CsKNaLuF6 (I-4) by DFT (r2SCAN) => largest normal-mode wavenumber at the simulation cell's Brillouin-zone center 491.1 cm^-1
WC-type RuB, (10$\bar{1}$0) plane strained biaxially by +2%, remaining dimensions unchanged by hybrid DFT (HSE06) => DOS within ~0.2 eV of E$_{F}$ 0.209 states/eV per atom, average v$_{F}$ 8.469 10⁵ m/s, ΔE vs. the undeformed cell 20.39 meV per atom, average in-plane stress (σ$_{xx}$ + σ$_{yy}$)/2 (tensile > 0) 15.85 GPa
rock-salt SiC by hybrid DFT (HSE06) => calculated band gap 0.00 eV [expt.: SiC (3C): band gap = 2.3 eV (indirect; same value listed for 0 K and room temperature)]
Fe2 O7 P2 (C2/m) by GAM => largest atomic spin magnetic moment 3.669 μB
XA-type Fe$_{2}$CoSi, +1.5% isotropic strain within the (001) plane by DFT (PBEsol) => magnetic moment per atom 1.22 μB per atom [expt.: unstrained Fe2CoSi (F-43m): saturation moment per atom = 1.22 μB (polycrystal, 5 K, SQUID magnetometry at 5 T)]
SnGe3Se4 (Cm) by r2SCAN+rVV10 => enthalpy of formation -0.16 eV atom⁻¹
Cd5Hg2S6Se (Imm2), -2% uniaxial strain along [100] by hybrid DFT (HSE06) => d$_{max}$ from Se to its first coordination shell 2.650 angstrom, mean strain normal to the load axis 0.697 %
Cu2 S2 Se2 Si1 Zn1 (Fmm2), -1% isotropic strain within the (001) plane by hybrid DFT (HSE06) (remark: without LO-TO splitting) => ω$_{max}$(Γ) 483 cm^-1
Al6 As5 N1 (P31m) by DFT (r2SCAN) => enthalpy of formation -0.69 eV atom⁻¹
RbCdSbBr3Cl3 (P1), +1.6% uniaxial strain along [100] by SCAN => calculated band gap 3.38 eV
Nb1 Zr3 (Pmm2) by DFT (PBEsol) => electrical resistivity at 300 K 48.6 μΩ·cm
B3 BeS, -1% isotropic strain within the (110) plane by DFT (r2SCAN) => lowest optical phonon frequency at Γ (imaginary shown as negative) 569.4 cm^-1
IrRhCuGa (F-43m) by MS2 => DOS within ~0.2 eV of E$_{F}$ 0.911 states/eV per atom, average v$_{F}$ 3.854 10⁵ m/s
Au1 Br1 Cl1 Cs4 I1 (P2/m) by PET-MAD-S 1.6 (machine-learned potential) => Debye temperature from elastic wave velocities 103.2 K
C1 Ga1 Sc2 Ti1 (P4/mmm) by hybrid DFT (HSE06) => lowest optical phonon frequency at Γ (imaginary shown as negative) 128.4 cm^-1
Bi1 K1 Se2 (R3m), under 3 GPa pressure by DFT (PBEsol) => static k value 25.4
ScBi2SbS6 (P1), -2.4% uniaxial strain along [001] by DFT (PBEsol) => calculated direct band gap 1.436 eV
ordered ZrTa$_{2.5}$Nb$_{0.5}$O$_{6}$ (P1) by hybrid DFT (HSE06) => calculated band gap 1.91 eV
C2 Cr2 Sr1 (I4/mmm) by DFT (r2SCAN) => volumetric mass density 4.931 g/cm3, average nearest-neighbor distance 2.243 angstrom, unit-cell edge length a 3.668 angstrom, unit-cell parameter c 10.79 angstrom, mean Cr-site bond distance (CN = 4) 1.999 angstrom
As1 Ba4 Cl2 Rh1 (P2/m) by DFT (PBEsol) (remark: doubtful) => average ε$_{∞}$ 7.268, direction-averaged n(0) 2.696
Au1 La1 Sn1 (P6$_{3}$mc), +1% isotropic strain within the (0001) plane by hybrid DFT (HSE06) (remark: doubtful: the average over energy may be far from the value at the Fermi level itself, and can even change the other way) => DOS within ~0.2 eV of E$_{F}$ 0.188 states/eV per atom
Ba4Y3LuO10 (Cm), -3% biaxial strain in the (010) plane by DFT (r2SCAN) => lowest optical phonon frequency at Γ (imaginary shown as negative) 65.59 cm^-1, average ε$_{∞}$ 3.766, direction-averaged n(0) 1.940
F6 Fe1 V1 (R$\bar{3}$), +2% isotropic strain within the (0001) plane by DFT (PBEsol) => magnetic moment per atom 0.38 μB per atom
Al1 Au1 Te2 (R$\bar{3}$m) by PET-OMat-S+D3(BJ) (machine-learned potential) => Hill-averaged shear modulus G$_{H}$ 11.60 GPa, Young's modulus (Voigt–Reuss–Hill average) 32.28 GPa, elastic modulus C$_{11}$ 63.64 GPa, elastic modulus C$_{12}$ 23.18 GPa, elastic modulus C$_{13}$ 31.11 GPa, elastic modulus C$_{33}$ 205.0 GPa
ordered Hg$_{0.25}$Zn$_{0.75}$Se$_{0.5}$Te$_{0.5}$ (P3m1) by Stillinger-Weber (force field) => V/N 26.5 Å^3/atom
Cu2 Ge1 S3 Se1 Zn1 (Cm) by hybrid DFT (HSE06) => direction-averaged hole mass m$_{h}$ (harmonic mean) 0.416 m0, formation energy referenced to the I$\bar{4}$2m phases of Cu$_{2}$ZnGeSe$_{4}$ and Cu$_{2}$ZnGeS$_{4}$ 4.706 meV per atom
As2 Au1 Ge1 (C2/m) by DFT (PBEsol) => lowest optical phonon frequency at Γ (imaginary shown as negative) 53.69 cm^-1
BaPt2B2C (I4/mmm) by PET-OMat-S (machine-learned potential) => Hill-averaged shear modulus G$_{H}$ 51.34 GPa, Young's modulus (Voigt–Reuss–Hill average) 139.0 GPa, elastic modulus C$_{11}$ 188.8 GPa, elastic modulus C$_{12}$ 162.4 GPa, elastic modulus C$_{13}$ 110.7 GPa, elastic modulus C$_{33}$ 288.7 GPa
Bi2Sb4O8Se (P-1) by hybrid DFT (HSE06) => volumetric mass density 5.593 g/cm3, average nearest-neighbor distance 2.039 angstrom, unit-cell edge length a 6.837 angstrom, lattice parameter b 7.339 angstrom, unit-cell parameter c 8.053 angstrom, mean Se-site bond distance (CN = 12) 3.473 angstrom
Ga2 La1 Pt2 Sc1 (P$\bar{3}$m1) by r2SCAN+rVV10 (remark: doubtful: it includes the strain energy of another functional's geometry) => enthalpy of formation -1.16 eV atom⁻¹
Mo1 V6 (R$\bar{3}$), -3% isotropic strain within the (0001) plane by MACE-MPA-0 (machine-learned potential) => V/N 13.4 Å^3/atom
Ac1 O6 S1 Sc1 (P312) by r2SCAN+D3(BJ) (remark: without LO-TO splitting) => ω$_{max}$(Γ) 752 cm^-1